LaPt2B2C (I4/mmm): calculated and measured properties

Lattice constant c. Calculations give 10.69 Å with PBEsol, 10.76 Å with PBE and 10.76 Å with r2SCAN. In the lab it is 10.705 Å.

Band gap. Calculations give 0.00 eV with PBEsol, 0.00 eV with WC, 0.00 eV with r2SCAN+rVV10, 0.00 eV with MVS, 0.00 eV with r2SCAN, 0.00 eV with PBE, 0.00 eV with BLYP, 0.00 eV with HSE06, 0.00 eV with r2SCAN+SOC, 0.00 eV with TPSS and 0.00 eV with LDA. Experiment gives 0 eV (LuNi2B2C type, a metal, no gap).

Superconducting temperature. Calculations give 12.1 K with anisotropic Eliashberg theory in r2SCAN, 9.7 K with isotropic Eliashberg theory in r2SCAN, 7.1 K with anisotropic Eliashberg theory in PBEsol and 5.4 K with isotropic Eliashberg theory in PBEsol. Experiment gives 10.5 K and 10 K (LuNi2B2C type).